Simulation summary

L12 Fe3Pt; vdW-DF3-opt2; site-resolved spin magnetic moment of Fe 2.69 μ_B; site-resolved spin magnetic moment of Pt 0.39 μ_B; vs measured: ordered moment 2.7 μB (for Fe), ordered moment 0.5 μB (ordered fcc, for Pt)
spinel CdFe2O4; LAK; site-resolved spin magnetic moment of Fe 3.99 μ_B